Simulation summary

We ran vdW-DF-cx on Hf1 Pt1 Se6 Sn1 [P312, trigonal] and found that its direction-averaged hole mass m_h (harmonic mean) is 0.412 m₀. When S2 Sb2 Se1 [R-3m, rhombohedral] ((0001) in-plane biaxial strain of -1.5%) is calculated with HSE06+D3, the theoretical band gap E_g is 1.0 eV. As measured, S2 Sb2 Se1 (alloy, Pnma) has a band gap of 1.42 eV (film, optical transmission).